DFT results

## Ti3Co4Cu [R-3m]
r2SCAN results
net magnetic moment: 0.00 μB/atom

## CuGaTeS [Cc]
r2SCANh results
net magnetic moment: 0.00 μB/atom

## CdGaSbS [R3m]
HSE06 results
net magnetic moment: 0.00 μB/atom

## intermetallic Fe3Ni13 [P-6m2, hexagonal]
r2SCAN results
net magnetic moment: 1.15 μB/atom

## BaLaPd2As2 (barium lanthanum palladium arsenide) [P-3m1, trigonal]
r2SCAN results
net magnetic moment: 0.00 μB/atom

## Sc2NiSi (scandium nickel silicide) [P2_1/m, monoclinic]
r2SCAN results
net magnetic moment: 0.00 μB/atom

## Sr2NCl [R-3m, rhombohedral]
HSE06+D3 results
net magnetic moment: 0.00 μB/atom

## Ca3Cu4Si4 (calcium copper silicide) [Immm, orthorhombic]
r2SCAN results
net magnetic moment: 0.00 μB/atom

## GaAl3P4 (gallium aluminum phosphide) [P-43m, cubic]
r2SCAN results
net magnetic moment: 0.00 μB/atom

## Sr2GaSbO6 [R-3, rhombohedral]
r2SCAN results
net magnetic moment: 0.00 μB/atom

## ScTiVO4 (scandium titanium vanadium oxide) [P4_1, tetragonal]
r2SCAN+U results
net magnetic moment: 0.00 μB/atom

## pyrochlore Lu2V2O7 [Fd-3m]
HSE06 results
net magnetic moment: 0.18 μB/atom
expt.: net moment 0.176 μB/atom (at 5 K, by magnetisation measurements, on a polycrystal)

## ScSbS3 [Pnma]
HSE06+D3 results
net magnetic moment: 0.00 μB/atom

## Pr2(CN2)3 [C2/m]
r2SCAN+rVV10 results
remark: 4f moments left out
net magnetic moment: 0.00 μB/atom

## Ni7B3 [P63mc]
r2SCAN results
net magnetic moment: 0.00 μB/atom

## YCuS2 (yttrium copper sulfide) [P6_3/mmc, hexagonal]
r2SCAN results
net magnetic moment: 0.00 μB/atom

## HfVO4 (hafnium vanadium oxide) [Cmmm, orthorhombic]
r2SCAN results
net magnetic moment: 0.00 μB/atom

## GaAsO4 [P2/c, monoclinic]
r2SCAN results
net magnetic moment: 0.00 μB/atom

## SrCa(O2)2 [P4/mmm]
r2SCAN+rVV10 results
net magnetic moment: 0.00 μB/atom

## KSnSb [P63mc]
HSE06 results
net magnetic moment: 0.00 μB/atom

## LiAg2Al [Fm-3m]
r2SCAN results
net magnetic moment: 0.00 μB/atom

## LaFeB (lanthanum iron boride) [P4/nmm, tetragonal]
revTPSS results
remark: the magnetic order is undecided
net magnetic moment: 0.25 μB/atom

## Ni3(BO3)2 [Pnnm, orthorhombic]
r2SCAN results
net magnetic moment: 0.00 μB/atom

## Cd(C6H6PO2)Cl·H2O [C2/c]
r2SCAN+rVV10 results
net magnetic moment: 0.00 μB/atom